Calculated properties

Crystal, Space group, Case, Method, Remark, Result, lab value
trigonal MgPbSSe, #156, in the MgCdSSe lattice, PBEsol, -, lowest Γ-point phonon frequency excluding acoustic modes (imaginary reported as negative) -30.13 1/cm, -
monoclinic PdCu5Sn2, #6, -, SevenNet-0 (machine-learned potential), -, compression modulus 119 GPa, -
MnCoGeO4, C2/m, -, PBE+U, -, lattice parameter a 10.54 Å; length of lattice vector b 12.21 Å; unit-cell edge length c 5.960 Å; interaxial angle β in the conventional cell 124.4 deg, -
trigonal Ge2Si, #156, -, GFN1-xTB (tight binding), -, volume per atom 24 Å³/atom, -
Nb2S3Se, -, sheet, r2SCAN, -, enthalpy of formation -1.1 eV atom⁻¹, -
orthorhombic Al2B2SbP3, #42, -, PBEsol, -, lattice parameter a 7.097 Å; length of lattice vector b 7.254 Å; unit-cell edge length c 10.74 Å; ρ 3.486 g/cm3; mean NN distance 2.142 Å, -
hexagonal tantalum diarsenide, #180, -, PBE, -, lowest Γ-point phonon frequency excluding acoustic modes (imaginary reported as negative) 59.93 1/cm, -
tetragonal BaAg2O2, #141, -, PW91, -, computed smallest valence-to-conduction band gap at the same k-point 1.710 eV, -
tetragonal tin(IV) oxide, #141, in the TiO2 lattice, HSE06, -, computed VBM–CBM gap 4.9 eV, "unstrained SnO2 (rutile, P42/mnm): band gap 3.5 eV"
Mg3Zn2O5, R-3m, +1.5% uniaxial strain along [0001], rigid-ion Morse (force field), -, volume per atom 9 Å³/atom, -
trigonal Ti4Sn2CN, #164, -, PBEsol, -, N(E) within ~0.2 eV of EF 0.596 states/eV per atom, -
PbCdSSe, P3m1, +1% uniaxial strain along [11-20], r2SCAN, -, volume per atom 25 Å³/atom, -
hexagonal WSSe, #187, "P-6m2-ordered, unlike-pair fraction 35%", PBE, doubtful: it includes the strain energy of another functional's geometry, E − E(P3m1 ordering) 0.580 meV atom⁻¹, -
chalcopyrite ZnGeAs2, I-42d, -, PET-OMAD-S (machine-learned potential), -, volume per atom 22 Å³/atom, volume 22.40 Å³/atom (diffraction)
orthorhombic ZrVSi2, #26, -, MACE-MPA-0 (machine-learned potential), -, enthalpy of formation -0.6 eV atom⁻¹, -
orthorhombic Ir2Co3, #71, -1.5% isotropic strain within the (001) plane, CHGNet 0.3.0 (machine-learned potential), -, energy relative to the unstrained structure 5.709 meV atom⁻¹; mean in-plane stress (negative in compression) -4.812 GPa, -
D022 titanium trialuminide, #139, at 4.5 GPa, EAM (force field), doubtful: it relaxed to a cell whose proportions differ from the given one's by over 8%, lowest Γ-point phonon frequency excluding acoustic modes (imaginary reported as negative) 237.8 1/cm, -
Mn6SnGeC2, P4/mmm, -, SevenNet-0 (machine-learned potential), -, c44 22.52 GPa, -
cubic Cd3SiO, #221, -, SevenNet-l3i5 (machine-learned potential), -, volume per atom 19 Å³/atom, -
orthorhombic Sc7AlN8, #42, -, MACE-MPA-0+D3(BJ) (machine-learned potential), -, volume per atom 13 Å³/atom, -
tetragonal InHF2, #123, -, PBE, -, electron effective mass 0.29 m₀, -
orthorhombic PbBiFeTiO6, #44, +3% isotropic strain within the (001) plane, PBEsol, -, magnetic moment per atom 0.5 Bohr magnetons per atom, -
ZrSSe, -, free-standing 2D crystal, LDA, -, computed VBM–CBM gap 0.5 eV, -
HfWO4, I-4m2, -, LDA, -, computed VBM–CBM gap 0.0 eV, -
hexagonal diplatinum silicide, #189, uniaxially strained by +1.2% along [0001], PBE, -, volume per atom 15 Å³/atom, unstrained Pt2Si (I4/mmm): volume 15.49 Å³/atom (diffraction)
rhombohedral lithium metaarsenate, #167, +1.5% isotropic strain within the (0001) plane, SevenNet-0 (machine-learned potential), -, energy relative to the unstrained structure 2.381 meV atom⁻¹; mean in-plane stress (negative in compression) 2.066 GPa, -
InGa5N6, Cm, -1% biaxial strain in the (001) plane, HSE06@PBE, -, computed smallest valence-to-conduction band gap at the same k-point 2.520 eV, -
rhombohedral Ta5WN6, #146, at 6 GPa, PBEsol, -, volume per atom 12 Å³/atom, -
NbTi2VS8, P2/m, -, SevenNet-0 (machine-learned potential), -, lowest Γ-point phonon frequency excluding acoustic modes (imaginary reported as negative) -59.07 1/cm, -
orthorhombic germanium(II) sulfide, #62, +3.6% isotropic strain within the (100) plane, rev-vdW-DF2, -, longest S–neighbour distance in the first coordination sphere 2.499 Å; strain perpendicular to the (100) plane -1.805 %, -
orthorhombic ScGaB2N4, #38, uniaxially strained by +1% along [010], PBEsol, -, longest B–neighbour distance in the first coordination sphere 1.719 Å; ⟨ε⊥⟩ -0.200 %, -
B2 RuHf, #221, -, PBEsol, -, volume per atom 17 Å³/atom, volume 16.90 Å³/atom (diffraction)